Simulation summary

| Compound | Space group | Case | expt. | Theory | Result |
|---|---|---|---|---|---|
| C1 Nb1 | P-6m2, No. 187 | in the WC lattice | unstrained C1 Nb1 (Fm-3m): resistivity = 20 μΩ cm, resistivity = 51.1 μΩ cm (298 K), electron–phonon coupling constant = 0.72 | DFT (PBEsol) | ab-plane electron-phonon resistivity at room temperature 30.39 μΩ·cm; phonon-limited electrical resistivity ρc at room temperature 28.30 μΩ·cm; electron-phonon interaction constant lambda 1.098; mean free path of electrons at room temperature 2.553 nm |
| Li | Im-3m, No. 229 | - | volume = 21.61 Å³/atom (293 K, diffraction) | DFT (LDA) | V/N 19 Å³ per atom |
| B2 La1 Rh3 | P6/mmm, No. 191 | - | - | DFT (PBE) | electronic density of states near the Fermi level (within about 0.2 eV) 0.503 states/eV per atom |
| Ag1 Ga2 Ti1 | I-4m2, No. 119 | - | - | DFT (PBE) | electronic density of states near the Fermi level (within about 0.2 eV) 0.744 states/eV per atom; Fermi velocity averaged over the Fermi surface 3.983 10⁵ m/s |
| hexagonal close-packed Zn | - | - | resistivity = 5.92 μΩ cm (298 K, conductivity) | DFT (PBEsol) | ρ(300 K) 5 μΩ·cm |
| Nb1 Si4 W1 | Cmmm, No. 65 | - | - | PET-OMat-S (machine-learned potential) | V/N 14 Å³ per atom |
| Na1 Se2 Tl1 | R-3m, No. 166 | - | - | DFT (PBEsol) | elastic stiffness coefficient c33 52.49 GPa; elastic stiffness coefficient c44 19.39 GPa; νH 0.296; speed of sound (longitudinal, polycrystalline) 3.081 km s⁻¹; shear sound speed (polycrystalline) 1.658 km s⁻¹; Debye temperature (elastic) 188.6 K |
| TaWMo2 | Fm-3m | - | - | DFT (r2SCAN) | K0 269 GPa |